DFT results

| Compound | Space group | Case | Functional | Remark | Result | observed |
|---|---|---|---|---|---|---|
| Ta4AuC2As | P-6m2 | - | PBEsol | - | DOS near EF (about ±0.2 eV) 0.357 states/eV per atom; Voigt–Reuss–Hill shear modulus 115.5 GPa; Young's modulus E in the Hill approximation 297.8 GPa; second-order elastic constant C11 366.2 GPa; second-order elastic constant C12 121.9 GPa; second-order elastic constant C13 193.4 GPa | - |
| Al3BN4 | P-43m | under 3 GPa pressure | PBEsol | - | volume 9.1 Å^3/atom | - |
| rhombohedral double perovskite Ba2BiSbO6 | - | - | MACE-MPA-0 (machine-learned potential) | - | volume 16.3 Å^3/atom | volume 15.66 Å³/atom (diffraction) |
| In2Al2P3Sb | R3m | -1% isotropic strain within the (11-20) plane | evGW@r2SCAN | - | calculated Eg^dir 1.491 eV | - |
| Al3P2Sb | P3m1 | -1.6% uniaxial strain along [11-20] | TPSS | - | energy relative to the unstrained structure 2.104 meV atom⁻¹; uniaxial normal stress (compression negative) -1.768 GPa | - |
| ordered W0.4Mo0.6C | P-6m2 | - | HSE06 | doubtful: it includes the strain energy of another functional's geometry | heat of formation -0.19 eV atom⁻¹ | - |
| Mg2OS | Pmmn | +1.6% isotropic strain within the (001) plane | DD-PBE0 | - | calculated Eg^dir 4.776 eV | - |
| MgCd2Zn5Te8 | P3m1 | - | PBEsol | - | lowest zone-center optical phonon frequency (negative if imaginary) 15.99 cm^-1 | - |
| LiHf2Ti | P4/mmm | - | MACE-MPA-0 (machine-learned potential) | - | lowest zone-center optical phonon frequency (negative if imaginary) 65.96 cm^-1 | - |
| MoRu2Ni | P-6m2 | under 4.5 GPa pressure | r2SCAN+rVV10 | - | DOS near EF (about ±0.2 eV) 1.222 states/eV per atom; mean carrier speed at the Fermi energy 3.310 10⁵ m/s | - |
| Ti3Au2 | I4/mmm | - | PBEsol | - | volume 16.5 Å^3/atom | - |
| wolframite-type MgWO4 | - | (001) plane strained biaxially by +2%, remaining dimensions unchanged | r²SCAN | - | energy relative to the unstrained structure 8.432 meV atom⁻¹; mean biaxial stress (tension positive) 5.822 GPa | - |
| InGaSTe2 | Cc | - | r2SCAN+D4 | doubtful: it includes the strain energy of another functional's geometry | Ga2STe2–In2STe2 mixing energy (Cc endmembers as reference) 2.224 meV atom⁻¹ | - |
| Gd2S3-type Sc2O3 | Pnma | - | LDA | - | calculated E_gap 2.28 eV | Sc2O3 (Ia-3): band gap 5.9 eV (single crystal) |
| Cu3N | P6_322 | - | r²SCAN | - | volume 10.8 Å^3/atom | Cu3N (Pm-3m): volume 13.87 Å³/atom (diffraction) |
| Mg3CuS3Se | Cm | - | r²SCAN | - | calculated density 2.912 g cm⁻³; average nearest-neighbor distance ⟨dNN⟩ 2.383 Å; a 14.68 Å; lattice parameter b 3.959 Å; unit-cell edge length c 6.900 Å; lattice parameter β (conventional cell) 117.6 degrees | - |
| Mo3Cu | Cmmm | - | r²SCAN | - | heat of formation 0.16 eV atom⁻¹ | - |
| AlN | F-43m | -0.75% uniaxial strain along [111] | PBEsol | - | energy relative to the unstrained structure 0.802 meV atom⁻¹; uniaxial normal stress (compression negative) -3.139 GPa | - |
| SrAs3 | C2/m | - | PBEsol | - | heat of formation -0.56 eV atom⁻¹ | - |
| Ca3CoC4 | C2/m | +1% isotropic strain within the (100) plane | PBEsol+DMFT | - | max. long-lived d moment (PM state) 0.432 μ_B; maximum short-time (τ = 0) d-shell moment 1.377 μ_B; QP mass enhancement 1.788 | - |
| Ti4GaSnN2 | P-6m2 | - | MACE-MPA-0 (machine-learned potential) | - | second-order elastic constant C44 98.16 GPa; Poisson's ratio νH in the Hill approximation 0.229; longitudinal sound speed in the polycrystalline material 6.617 km s⁻¹; polycrystalline transverse sound velocity 3.921 km s⁻¹; Debye temperature derived from elastic moduli 540.0 K | - |
| Na2Hf2O5 | C2/m | - | BEEF-vdW | doubtful: it includes the strain energy of another functional's geometry | heat of formation -2.86 eV atom⁻¹ | - |
| ScZrRuPt | F-43m | +1% isotropic strain within the (001) plane | PBEsol | - | DOS near EF (about ±0.2 eV) 0.685 states/eV per atom; mean carrier speed at the Fermi energy 4.581 10⁵ m/s; mean biaxial stress (tension positive) -0.277 GPa | - |
| HfTiSi2S8 | I-4m2 | - | HSE06 | - | calculated E_gap 1.81 eV | - |